Simulation summary

| Crystal | Symmetry | Case | Theory | Result | experimental value |
|---|---|---|---|---|---|
| TaVPt6 | Cmmm | - | r2SCAN+D3(BJ) | electronic density of states near the Fermi level (within about 0.2 eV) 0.550 states/eV per atom; spin polarization around the Fermi energy 27.98 %; highest spin moment of any atom 1.475 μ_B | - |
| L12 Ni₃Fe | Pm3̄m, #221 | ε_[110] = -1%, uniaxial | r2SCAN+rVV10 | electronic density of states near the Fermi level (within about 0.2 eV) 0.581 states/eV per atom; ⟨v_F⟩ 3.914 10⁵ m/s; spin polarization around the Fermi energy -55.66 %; highest spin moment of any atom 3.195 μ_B; energy difference ΔE with respect to the unstrained lattice 1.103 meV atom⁻¹; uniaxial stress (tension positive) -3.270 GPa | unstrained Ni3Fe (Pm-3m): ordered moment 2.75 μB (for Fe, neutron diffraction) |